(010) MoBiO₄ surface (Pnc2, No. 30), film thickness 5.4 Å by r²SCAN -> electron affinity 4.29 eV
wolframite-type MgMoO₄, substitutional Zr impurity at the Mo site, x_Zr = 25% by DSH -> calculated widest gap near the Fermi level 3.797 eV, calculated gap between filled and empty levels 3.797 eV, net spin moment of the cell 2 μB, largest spin moment on one atom 0.859 μB; vs measured: undoped MgMoO4 (C2/m): band gap 4.97 eV (single crystal, optical absorption edge)
CaMg3Cu3 (P63/m), (0001) surface, 6.3 Å film by GGA-PBEsol -> work function 3.66 eV
Cr₂C (R3̄m, No. 166) by WC -> density of states within about 0.2 eV of the Fermi level 0.822 states/eV per atom, mean Fermi velocity 3.248 10⁵ m/s
KScO₂ (P6₃/mmc, No. 194), substitutional N impurity at the O site, substitution level 1/16 by GGA-PBEsol -> net spin moment of the cell 1 μB, largest spin moment on one atom 0.631 μB
Y5Sc3 (P4mm), neutral Sc interstitial, 32-atom cell by r²SCAN -> largest shift of a host atom 2.227 Å
AlVO4 (Cmcm), (110) surface, 9.1 Å film by r2SCAN-L -> calculated band gap 1.23 eV
ordered YSc₁.₅Al₀.₅N₃ (C2, No. 5), substitutional Hf impurity at the Sc site (site 2 of 3), substitution level 1/9 by HSE (remark: doubtful) -> substitution energy 0.06 eV
CsRbNbVN4 (F-43m) by GGA-PBEsol -> electron effective mass 0.29 electron masses
(112̄0) MgZr₃Rh₄ surface (R3̄m, No. 166), film thickness 11.4 Å by r2SCAN+D3(BJ)-ATM -> density of states within about 0.2 eV of the Fermi level 0.495 states/eV per atom
RbEuS₂ (R3̄m, No. 166) by GGA-PBEsol -> density of states within about 0.2 eV of the Fermi level 1.060 states/eV per atom, mean Fermi velocity 1.321 10⁵ m/s, spin polarisation near the Fermi level 99.99 %, largest spin moment on one atom 6.346 μB
(110) IrRhZnGa surface (F4̄3m, No. 216), film thickness 6.3 Å by r2SCAN+SOC -> surface energy 1.91 J/m²
EuCdSn (P63mc) by r²SCAN -> spin polarisation near the Fermi level 96.04 %, largest spin moment on one atom 6.946 μB
(112̄0) KBiTe₂ surface (R3̄m, No. 166), film thickness 6.8 Å by HSE -> mean distance to the nearest neighbour 3.187 Å, distance between the film's outermost nuclei 5.268 Å, shortest distance between two atoms 2.993 Å
TbSeO₃Cl (Pnma, No. 62) by EV93 -> magnetic moment 1.00 μB per atom
HfZrTi2Se8, sheet by HSE -> electron affinity 5.17 eV
Fe₄Rh₅Zn (P4/mmm, No. 123) by r²SCAN -> magnetic moment 1.81 μB per atom
Y6RuGa2 (P-62m) by GGA-PBEsol -> lowest optical phonon at the zone centre (negative if imaginary) 66.26 cm⁻¹
CaSnO3 (R-3), (10-11) surface, 13.6 Å film by HISS+SOC -> calculated smallest direct gap 4.670 eV
Mg₃RhPd₂Ga₃ (P6̄2m, No. 189), substitutional In impurity at the Mg site, substitution level 1/9 by AM05 (remark: doubtful: it includes the strain energy of another functional's geometry) -> substitution energy 0.33 eV
Ca₂PtAu (Amm2, No. 38), substitutional Zr impurity at the Ca site (next to 4 Au and 3 Pt), substitution level 1/12 by r2SCAN+SOC -> density of states within about 0.4 eV of the Fermi level 0.457 states/eV per atom
Y4RuCu2Zn (R-3m), (11-20) surface, 4.9 Å film by HSE -> calculated band gap 0.00 eV
SrRu₂SiP (I4mm, No. 107), substitutional Cu impurity at the Ru site, substitution level 1/10 by vdW-DF2 -> density of states within about 0.4 eV of the Fermi level 0.375 states/eV per atom
ordered Hf₂In₀.₅Ga₀.₅N (P6̄m2, No. 187) by r²SCAN -> formation energy -1.18 eV per atom
Ti₃SiGe₂ (P6₃/mmc, No. 194), neutral Si-site vacancy, 36-atom supercell, elemental reference states by r²SCAN -> formation energy 2.63 eV
ZrTa2Pt2Se10 (P-3m1), neutral Pt vacancy, 45-atom cell, from the pure elements by OFR2 (remark: doubtful: it includes the strain energy of another functional's geometry) -> formation energy 3.30 eV
(001) V₆W₅Mo surface (Immm, No. 71), film thickness 19.3 Å by HSE -> density of states within about 0.2 eV of the Fermi level 0.703 states/eV per atom
Chevrel-phase YMo₆Se₈, neutral Mo-site vacancy, 30-atom supercell, elemental reference states by GGA-PBEsol -> formation energy 2.38 eV
TiRh₅Ga₄ (P4/mmm, No. 123) by r2SCAN+SOC -> density of states within about 0.2 eV of the Fermi level 0.388 states/eV per atom
BaMgSnAs₂ (Cc, No. 9) by GGA-PBEsol -> lattice constant a 4.541 Å, lattice constant b 16.91 Å, lattice constant c 7.129 Å
Sn₃S₂Se₄ (C2/m, No. 12), nanosheet, 1-layer slab by DFT-LDA -> cleavage energy 0.21 J/m²
Bi₂TiO₅ (Cmc2₁, No. 36), substitutional P impurity at the O site (1-fold site), substitution level 1/20 by GGA-PBEsol -> substitution energy 5.54 eV